Simulation summary

At the PBEsol level, Ta<sub>2</sub>O<sub>5</sub> in Pmmn shows a wavenumber of the lowest-lying optical phonon at the Brillouin zone centre (negative if imaginary) of 23.19 cm^-1. According to PET-OMat-S (machine-learned potential), TiNb<sub>3</sub>Ru<sub>8</sub>Al<sub>4</sub> in R-3m (-1.2% isotropic strain within the (0001) plane) has a strain energy of 5.148 meV/atom and an average in-plane normal stress (+ tensile, − compressive) of -4.738 GPa. At the PET-OMat-S (machine-learned potential) level, TiNbC2 in P4/mmm shows a V/N of 10.9 Å³ per atom. At the LDA level, CdCl2-type NiCl<sub>2</sub> in R-3m (+1% isotropic strain within the (0001) plane) shows a largest local spin magnetic moment μ<sub>spin</sub> of 1.357 Bohr magnetons, a strain energy of 1.574 meV/atom and an average in-plane normal stress (+ tensile, − compressive) of 1.389 GPa. In experiments on unstrained NiCl2 (R-3m), the ordered moment is 2.11 μB (for Ni). At the PBEsol level, pyrite-type PtP<sub>2</sub> in Pa-3 (+3% (001) biaxial strain, out-of-plane dimension fixed) (remark: without LO-TO splitting) shows a highest-frequency Γ mode without LO–TO splitting of 463 cm^-1. According to revPBE+D3(BJ), Cu<sub>3</sub>PSb in P-6m2 has a density of states within about 0.2 eV of the Fermi energy of 0.663 states/eV per atom. At the r2SCAN level, LiMnAs in P4/nmm (+2% [110] uniaxial strain) shows a magnetic moment of 0.77 Bohr magnetons per atom. According to vdW-DF-cx, ZrPtSi<sub>2</sub> in Pmn2<sub>1</sub> (-1.2% isotropic strain within the (010) plane) has a density of states within about 0.2 eV of the Fermi energy of 0.255 states/eV per atom. According to SCAN, a sheet of Mo2S3Se has a calculated bandgap energy of 1.72 eV. According to PBEsol, Rh<sub>3</sub>Pb<sub>2</sub>S<sub>2</sub> in R-3m (+1% isotropic strain within the (0001) plane) has a strain perpendicular to the (0001) plane of -0.777 %. At the LDA level, a 2D form of Zr<sub>4</sub>S<sub>5</sub>Se<sub>3</sub> (under an in-plane biaxial strain of +1.6%) (remark: doubtful) shows a m<sub>e</sub>* of 0.46 mₑ. According to GFN1-xTB (tight binding), a 2D form of B<sub>2</sub>PN (under an in-plane biaxial strain of -3%) has a calculated bandgap energy of 0.81 eV.